Calculated properties

PbHfO2S (Pmm2), at 4 GPa
functional: HSE06@PBE
calculated lowest direct band-gap energy E_dir: 1.911 eV

RuNi3SiGe3 (Pm)
functional: MACE-MPA-0 (machine-learned potential)
shear modulus (VRH average): 61.38 GPa
aggregate Young's modulus Y (VRH): 160.8 GPa
Poisson's ratio (Voigt–Reuss–Hill average): 0.310
longitudinal wave velocity of the polycrystalline aggregate: 5.306 km/s
S-wave velocity of the polycrystalline material: 2.784 km/s
Debye temperature (elastic): 387.3 K

TaSi3C2Ge2 (P3m1), at 4 GPa
functional: MACE-MPA-0 (machine-learned potential)
volume: 14.0 A^3/atom

rock-salt CaS (Fm-3m)
functional: GGA-PBE
remark: without LO-TO splitting
highest optical phonon frequency at Γ: 215 cm⁻¹
measured: highest zone-centre phonon 229 cm⁻¹ (single crystal, infrared reflection)

IrCu2 (P-3m1), -3% biaxial strain in the (0001) plane
functional: GGA-PBE
a: 2.583 Å
unit-cell parameter c: 6.530 Å
ρ: 14.05 g/cm^3
nearest-neighbor distance averaged over all atoms: 2.561 Å
shortest Cu–X distance (X in the first shell): 2.549 Å
d_max from Cu to its first coordination shell: 2.684 Å

TaVO5 (Cm)
functional: LDA
remark: doubtful: it includes the strain energy of another functional's geometry
ΔH_f: -2.88 eV atom⁻¹

MgAg2SnS4 (I-4)
functional: GGA-PBEsol
electron band mass: 0.14 m0

3R-MoS2 (R3m), at 4 GPa
functional: optB88-vdW
calculated lowest direct band-gap energy E_dir: 1.734 eV

AlB3P4 (Imm2)
functional: GFN1-xTB (tight binding)
remark: doubtful: it relaxed to a cell whose proportions differ from the given one's by over 8%
volume: 19.2 A^3/atom

ordered InP0.5As0.5 (Cm)
functional: GFN1-xTB (tight binding)
volume: 27.2 A^3/atom

SnPBr (P3m1), at 2 GPa
functional: HSE06@PBE
calculated band gap E_g: 1.01 eV

alpha-quartz SiO2 (P3221), (11-20) plane strained biaxially by -1.5%
functional: non-SCC DFTB (tight binding)
volume: 11.9 A^3/atom
measured: unstrained SiO2 (P3221): volume 12.56 Å³/atom (diffraction)

AgCu4NiSn2 (R3m), at 2 GPa
functional: GGA-PBEsol
volume: 14.2 A^3/atom

RuNiAl2 (Cmmm)
functional: PW91
volume: 12.9 A^3/atom

PtMoTe4 (P-6m2)
functional: rev-vdW-DF2
volume: 25.5 A^3/atom

Bi5Sb3S12 (Pm)
functional: GGA-PBE
reciprocal of the direction-averaged inverse hole effective mass: 2.779 m0

CoNiCu (P3m1)
functional: MACE-MPA-0 (machine-learned potential)
lowest Γ-point phonon frequency excluding acoustic modes (imaginary reported as negative): 105.2 cm⁻¹

C15 ScAl2 (Fd-3m), +1.5% biaxial strain in the (001) plane
functional: r²SCAN
remark: without LO-TO splitting
highest optical phonon frequency at Γ: 456 cm⁻¹

Ir5Ni3Ge4 (Pmm2), at 6 GPa
functional: SevenNet-0 (machine-learned potential)
remark: doubtful: it relaxed to a cell whose proportions differ from the given one's by over 8%
volume: 13.5 A^3/atom

In3GaSe3S (P3m1), -2.4% biaxial strain in the (0001) plane
functional: PBE+D3(BJ)
volume: 26.2 A^3/atom

Mg2Si (Fm-3m)
functional: GGA-PBEsol
volume: 21.1 A^3/atom
measured: volume 21.22 Å³/atom (diffraction)

CuIn2GeO6 (P-6m2), at 16 GPa
functional: GGA-PBE
volume: 11.2 A^3/atom

InAl3C3 (P-6m2), under uniaxial strain of -0.75% in the [1-100] direction
functional: MACE-MPA-0 (machine-learned potential)
strain energy E_s: 0.425 meV/atom
applied uniaxial stress (σ > 0 for tension): -1.322 GPa

BeCd4Zn3Te8 (Pm), +1% biaxial strain in the (100) plane
functional: LDA
electron band mass: 0.09 m0

L10 NiFe
functional: PET-OMat-S (machine-learned potential)
volume: 11.2 A^3/atom
measured: volume 11.49 Å³/atom (diffraction)

YbH2 (Pnma), -2% uniaxial strain along [100]
functional: MACE-MPA-0 (machine-learned potential)
strain energy E_s: 1.197 meV/atom
applied uniaxial stress (σ > 0 for tension): -1.648 GPa

LaFe3O6 (P3m1)
functional: MACE-MPA-0 (machine-learned potential)
remark: not the ground state; doubtful: it relaxed to a cell whose proportions differ from the given one's by over 8%
volume: 13.0 A^3/atom

Sb2Se2Te, two-dimensional (2D) nanosheet, in-plane ε_xx = ε_yy = +3%
functional: GGA-PBE
IP: 5.68 eV

gamma-TiCu (P4/nmm), at 6 GPa
functional: rev-vdW-DF2
density of states N(E) averaged over approximately E_F ± 0.2 eV: 0.593 states/eV per atom
average Fermi velocity: 3.870 10⁵ m/s

zinc-blende ZnSe (F-43m)
functional: LDA
volume: 21.8 A^3/atom
measured: volume 22.55 Å³/atom (diffraction)

hexagonal graphite (C), (0001) plane strained biaxially by -0.5%
functional: r2SCAN+rVV10
volume: 8.6 A^3/atom
measured: unstrained C (P63/mmc): volume 8.82 Å³/atom (diffraction)

Pb3Sn2Se2Te3 (I4mm), under uniaxial strain of +1.5% in the [110] direction
functional: GGA-PBE
volume: 33.0 A^3/atom